Formula  Symmetry  System  experiment  Functional  Remark  Computed min. direct gap [eV]
SiO2  Fddd  -  SiO2 (P42/mnm): optical gap = 8.75 eV (single crystal, 290 K, optical absorption threshold)  HSE06@PBE  -  7.535
trigonal ZrGe2SiO8  P3  -  -  PBE  -  3.615
triclinic Hf2Sn2SeS7  P1  +1.5% (001) biaxial strain  -  GW (G₀W₀@PBEsol)  doubtful: the step to a band edge, which was taken from another method's bands, may not hold here  0.507
trigonal ordered MgS0.5Te0.5  P3m1  -  -  HSE06+D3(BJ)  -  2.459
trigonal HfZr2O6 (hafnium zirconium oxide)  P-3m1  -  -  GW (G₀W₀@PBE)  -  5.055
hexagonal boron phosphide  P-6m2  -  BP (F-43m): smallest direct gap = 4.25 eV (film, photo- and electroreflectance)  r2SCAN+rVV10  -  0.969
rhombohedral ordered Cd0.5Hg0.5S  R3m  +1.2% (0001) biaxial strain  -  revPBE  -  0.245
Sr2InNbO6  Fm-3m  on the lattice of Sr2InVO6  -  PBEsol  -  4.004
orthorhombic ordered Si0.125Ge0.875  Amm2  +2% uniaxial deformation along [010], cell otherwise fixed  -  HSE06  -  0.294
Sn2S3Se  P3m1  at 4 GPa  -  r2SCAN+D3(BJ)  -  1.371
wurtzite indium(III) nitride  P63mc  -4.5% (10-10) biaxial strain  unstrained InN (P63mc): band gap = 0.7 eV (300 K, direct)  HSE06  -  0.730
monoclinic ordered In0.75Ga0.25S  Cm  -  -  PBE+D3  -  0.899
cubic iridium triantimonide  Im-3  -  -  HSE03  -  0.542
trigonal ordered Ga0.625Al0.375Se  P3m1  -2% (0001) biaxial strain  -  PBEsol+D3(BJ)  -  1.686
hexagonal CsBa2PI2  P-6m2  constrained to the CsBa2PBr2 lattice  -  PBEsol+D3(BJ)  -  1.321
2H-SiC  P63mc  -1.5% biaxial strain in the (0001) plane  unstrained SiC (cubic, F-43m): smallest direct gap = 6.0 eV (300 K)  HSE06@PBE  -  5.294